Calculated properties

HfZr2CN2 in P-3m1 by r2SCAN -> density of states within about 0.2 eV of the Fermi energy 0.273 states/eV per atom
C2SiTi in R3m by optB88-vdW -> softest optical mode frequency at q = 0 (negative if unstable) 167.4 cm⁻¹
N3NbZr2 in P-3m1, -1% biaxial strain in the (0001) plane by LDA -> density of states within about 0.2 eV of the Fermi energy 0.372 states/eV per atom
Sr2TiRuO6 in P4/mmm, +0.8% biaxial strain in the (001) plane by r2SCAN (remark: doubtful) -> electron spin polarization in an energy window around EF -88.92 %, highest spin magnetic moment among all atomic sites 1.427 Bohr magnetons
ilmenite LiNbO3 by PBEsol (remark: doubtful) -> CBM effective mass 2.09 m0
F6Na2Th in P-62m by r2SCAN (remark: doubtful) -> CBM effective mass 8.57 m0
plattnerite (O2Pb), +1.6% uniaxial strain along [110] by PET-OMat-S (machine-learned potential) -> softest optical mode frequency at q = 0 (negative if unstable) 84.60 cm⁻¹
Eu4Ga12Pd in Im-3m by PBE+U -> highest spin magnetic moment among all atomic sites 6.690 Bohr magnetons
NbMo3C2N2 in Pm, -0.8% biaxial strain in the (010) plane by r2SCAN -> density of states within about 0.2 eV of the Fermi energy 0.258 states/eV per atom, strain energy 3.506 meV atom⁻¹, mean in-plane normal stress in the tension-positive convention -6.431 GPa
L12 ZrIr3 in Pm-3m, +1% biaxial strain in the (001) plane by MACE-MPA-0 (machine-learned potential) -> V/N 16.0 Å³ per atom; vs expt.: unstrained ZrIr3 (Pm-3m): volume 15.33 Å³/atom (diffraction)
MoTaW6 in P2/m by PBEsol -> V/N 15.9 Å³ per atom
cubic perovskite KNbO3, +2.25% biaxial strain in the (001) plane by PBEsol -> theoretical Eg 1.42 eV
ZrPt3Si4 in Pm, +3% biaxial strain in the (001) plane, other dimensions held by SevenNet-l3i5 (machine-learned potential) -> strain energy 24.12 meV atom⁻¹, mean in-plane normal stress in the tension-positive convention 7.309 GPa
C2Co3Cu3Mg2 in P-4m2 by PBEsol -> V/N 11.0 Å³ per atom
Sr2CoWO6 in P21/c by r2SCAN -> highest spin magnetic moment among all atomic sites 2.710 Bohr magnetons; vs expt.: ordered moment 2.35 μB (powder, for Co, 4 K, neutron diffraction)
ordered SnTe1.5S0.5 in R-3m by MACE-MPA-0 (machine-learned potential) -> G_Hill 7.10 GPa, E_Hill 19.34 GPa, elastic stiffness c11 38.08 GPa, elastic stiffness c12 20.56 GPa, elastic stiffness c13 15.22 GPa, elastic stiffness c33 34.58 GPa
ordered Sn0.5Ge0.5C in Cm, +1% biaxial strain in the (001) plane by r2SCAN -> lattice parameter a 5.940 Å, b 10.28 Å, c-axis length 5.546 Å, calculated density 6.333 g/cm^3, mean distance to the closest neighbouring atom 2.040 Å, shortest bond length from Ge to its first coordination sphere 1.973 Å
FeMnNi9Pt in P4mm by PBEsol -> lattice parameter a 3.535 Å, c-axis length 10.61 Å, calculated density 10.45 g/cm^3, mean distance to the closest neighbouring atom 2.471 Å, shortest bond length from Mn to its first coordination sphere 2.482 Å, maximum distance from Mn to its first-shell neighbors 2.500 Å
InN4Sc2Y in P2/m, -0.5% uniaxial strain along [001] by PBE -> V/N 12.7 Å³ per atom
Zn2SnGeN4 in Pc by PET-OMat-S (machine-learned potential) -> softest optical mode frequency at q = 0 (negative if unstable) 106.8 cm⁻¹
B8LaThW2 in Amm2, -0.75% biaxial strain in the (001) plane by LDA -> density of states within about 0.4 eV of the Fermi energy 0.242 states/eV per atom
Zn2AgBiO4 in Pmc21 by MACE-MPA-0 (machine-learned potential) -> G_Hill 15.13 GPa, E_Hill 42.34 GPa, VRH Poisson's ratio 0.399, longitudinal wave speed cL in a polycrystal 3.472 km/s, polycrystalline transverse sound velocity 1.421 km/s, θD from elastic constants 197.8 K
O6Sr2TiZr in P4mm by MACE-MPA-0 (machine-learned potential) -> V/N 13.7 Å³ per atom
Al3As3In2P2 in R3m, at 2 GPa by GFN1-xTB (tight binding) (remark: without LO-TO splitting) -> highest phonon wavenumber at q = 0 (without LO–TO splitting) 441 cm⁻¹